First-principles data

* Al5P3As2 in Cm, neutral As vacancy (site 2 of 2), 30-atom cell, from the pure elements: SevenNet-0 (machine-learned potential) defect formation energy 3.15 eV
* ordered Zr0.25Ti0.75Si2 in #38, neutral vacant Si site (VSi) (next to 2 Si, 4 Ti and 2 Zr), 36 atoms/cell: DFT (PBEsol) DOS near EF (about ±0.4 eV) 0.306 states/eV per atom
* Nb2W2Mo in #139: DFT (LDA) DOS near EF (about ±0.4 eV) 0.511 states/eV per atom
* La2Ni2In in P4/mbm, (100) surface, 11.3 Å film: DFT (PBEsol) average distance from each atom to its closest neighbor 2.677 Å, geometric slab thickness excluding atomic radii 10.09 Å, shortest nearest-neighbor distance 2.434 Å
* SrCaPBr in #123, neutral Br self-interstitial (Br_i), 32 atoms/cell: rSCAN theoretical largest gap near EF 0.617 eV, theoretical E_gap (HOMO-LUMO) 0.000 eV
* Sc2Se2Te(100) slab in #119, 4.1 Å slab: DFT (PBE) (remark: doubtful: it includes the strain energy of another functional's geometry) specific surface energy 0.33 J/m²
* zinc-blende InP(110) slab, 6.2 Å slab: HSE06@PBE theoretical band-gap energy 1.14 eV; vs experimental value: bulk InP (zincblende, F-43m): band gap = 1.42 eV
* PdNi3 in P21/m: SevenNet-l3i5 (machine-learned potential) (remark: without LO-TO splitting) highest phonon wavenumber at q = 0 (without LO–TO splitting) 257 1/cm
* WRuP2 in Pmn21: PET-MAD-S 1.6 (machine-learned potential) Voigt–Reuss–Hill shear modulus 83.22 GPa, modulus of elasticity (Hill average) 216.6 GPa
* rutile-type RuO2(001) slab, 6.2 Å slab: DFT (LDA) workfunction 4.91 eV; vs experimental value: RuO2 (P42/mnm): work function = 4.9 eV
* orthorhombic CsPbBr3(010) slab, 6.8 Å slab: revTPSS ionisation energy 5.90 eV; vs experimental value: CsPbBr3 (Pnma): ionisation energy = 5.91 eV (film, UPS)
* HfSnTe3S in #6, neutral antisite S on the Sn sublattice (SSn), 24 atoms/cell: r2SCAN+D3(BJ) (remark: doubtful: the average over energy may be far from the value at the Fermi level itself, and can even change the other way) DOS near EF (about ±0.4 eV) 0.233 states/eV per atom
* ordered AlAs0.5Sb0.5(11-20) slab in #160, 10.5 Å slab: r2SCAN+rVV10 EA 4.43 eV
* InI(001) slab in #63, 9.4 Å slab: DFT (PBEsol) theoretical minimum direct energy gap 1.573 eV
* NbNiSi in F-43m, (110) surface, 6.0 Å film: DFT (PBE) specific surface energy 1.86 J/m²
* Ta2BP in R-3m: DFT (PBE) DOS near EF (about ±0.2 eV) 0.372 states/eV per atom, mean Fermi velocity ⟨vF⟩ 4.510 10⁵ m/s
* ordered Hf0.5Ti0.5O2 in #113: DFT (PBE) theoretical band-gap energy 2.29 eV; vs experimental value: Hf0.5Ti0.5O2 (orthorhombic, Pbcn): optical gap = 3.42 eV (film, annealed, indirect allowed transition, XPS Hf:Ti 0.38:0.62, optical absorption)
* GaAlNP in P3m1, Pb substituting for Al (3-fold site), 1 in 8: DFT (PBEsol) theoretical E_gap (HOMO-LUMO) 0.000 eV
* VOCl in #59, Se on the Cl site (Se_Cl), +1.5% equibiaxial strain parallel to (001), Se doping level 12.5%: rVV10 M_tot per cell 15 μ_B, max. atomic spin moment ms 1.550 μ_B
* zinc-blende AlSb(110) slab, 4.4 Å slab: DFT (PBE) EA 3.51 eV; vs experimental value: electron affinity = 3.65 eV (single crystal, (110) face, photoelectric threshold minus gap)
* Ti2Ni2GeSi in P21/m, (010) surface, 3.7 Å film: DFT (LDA) workfunction 4.57 eV
* ordered Hf0.5Zr0.5Se2 in #12, 2D sheet, 2 monolayers: PBE+D3(BJ) theoretical band-gap energy 0.31 eV
* Bi5SbTe9, sheet: DFT (r2SCAN) ionisation energy 5.45 eV
* beta-Y2Si2O7 in #12: HSE06@PBE theoretical largest gap near EF 6.692 eV, theoretical E_gap (HOMO-LUMO) 6.692 eV
* Mg3Al in #194: CHGNet 0.3.0 (machine-learned potential) atomic volume 20.8 Å³/atom
* tetragonal Pt2Si(100) slab, 7.9 Å slab: DFT (PBE) workfunction 5.17 eV; vs experimental value: Pt2Si (I4/mmm): work function = 5.6 eV
* Hg4SeS3 in P-43m: revPBE atomic volume 28.9 Å³/atom
* NaLiY2Se4(010) slab in #12, 10.1 Å slab: vdW-DF2 theoretical minimum direct energy gap 1.411 eV
* AgNiIn(100) slab in #107, 9.4 Å slab: DFT (r2SCAN) DOS near EF (about ±0.2 eV) 0.547 states/eV per atom
* hexagonal diamond Si(0001) slab in #194, hydrogen-terminated film, 6.3 Å thick: DFT (PBEsol) EA 3.63 eV
* rock-salt SnSb in Fm-3m, (001) surface, 12.4 Å film: DFT (PBE) specific surface energy 0.22 J/m²
* rhombohedral LiNbO3 in #161: DFT (LDA) atomic volume 10.2 Å³/atom; vs experimental value: volume = 10.62 Å³/atom (300 K, diffraction)